First-principles data

Calculations on the (100) facet of Cd₂ZnS₂Se [I4̄m2] (6.1 Å thick film) with TPSS (remark: doubtful: it includes the strain energy of another functional's geometry) yield an E_surf of 0.34 J/m².
Calculations on γ-CuTi-type ZrAg with LDA yield a cell volume per atom of 18.9 Å3/atom. As measured, it has a volume of 19.85 Å³/atom (diffraction).